DFT results

AlN2Sc(11-20) surface [P3m1, No. 156] (6.7 Å thick) was studied in revPBE, where its theoretical Eg^dir equals 2.452 eV. HfN2V(11-20) surface [P-6m2, No. 187] (5.9 Å thick) was studied in PBE, where its work function Φ equals 3.74 eV. Within WC, a (100) film of VO2 (about 11 Å thick) is found to have a magnetic moment per atom of 0.33 μ_B/atom. Cd(Al) in AlO3Y [R-3c, No. 167] (1-in-8 replacement) was studied in PBE, where its total spin moment ms of the cell equals 0.999 μ_B and its maximum spin magnetic moment on a single atom equals 0.089 μ_B. In the lab, Na3PS4 (P-421c) shows a volume of 21.44 Å³/atom (300 K, diffraction). Na3PS4 [I-43m, No. 217] was studied in PBEsol, where its average volume per atom equals 20.7 Å3/atom. Within PBE, tetragonal ClLaO(100) surface (6.2 Å thick) is found to have a conduction band minimum below the vacuum level of 1.66 eV. FeNi2(001) surface [I4/mmm, No. 139] (15.9 Å thick) was studied in PBE, where its density of states N(E) averaged over approximately EF ± 0.2 eV equals 0.884 states/eV per atom, its spin polarisation of the electronic states near the Fermi level equals -61.22 % and its maximum spin magnetic moment on a single atom equals 2.675 μ_B. Within PBEsol, BrIRb2 [P4/mmm, No. 123] is found to have a unit-cell edge length a of 5.016 angstrom and a unit-cell parameter c of 7.094 angstrom. AlKMo2O8(10-10) surface [P-3m1, No. 164] (9.7 Å thick) was studied in PBE, where its nearest-neighbor distance averaged over all atoms equals 1.825 angstrom, its z_max − z_min of the slab's atomic positions equals 11.38 angstrom and its closest atom–atom distance equals 1.687 angstrom. BaH2(100) surface [Pnma, No. 62] (6.6 Å thick) was studied in HSE06@PBE, where its conduction band minimum below the vacuum level equals 1.75 eV. Within PBE, a free-standing 2D crystal of HfSe6SnZr [P312, No. 149] (1L) is found to have a conduction band minimum below the vacuum level of 5.60 eV. Within LDA, a (001)-cut slab of CsI (approximately 8 Å thick, with K on the outermost Cs sites) is found to have a conduction band minimum below the vacuum level of 2.26 eV. Ir2NiPtSi4 [Pm, No. 6] was studied in SevenNet-l3i5 (machine-learned potential), where its average volume per atom equals 14.3 Å3/atom. Te(I) in AuI [P42/ncm, No. 138] (doped with 6.25% tellurium and biaxially strained by +3% in the (001) plane) was studied in PBE+D3(BJ) (remark: doubtful: the moment doesn't fit the electron count, so bands are partly filled on this k-mesh), where its total spin moment ms of the cell equals 0.768 μ_B and its maximum spin magnetic moment on a single atom equals 0.209 μ_B. I(i)^0 in BaIPSr [R3m, No. 160] (28-atom supercell, referenced to the pure elements) was studied in SevenNet-l3i5+D3(BJ) (machine-learned potential), where its formation energy E_f equals -1.00 eV. Experiment gives O5PTa (P21/c) a volume of 14.08 Å³/atom (diffraction). Within LAK, O5PTa [P4/nmm, No. 129] is found to have an average volume per atom of 12.0 Å3/atom.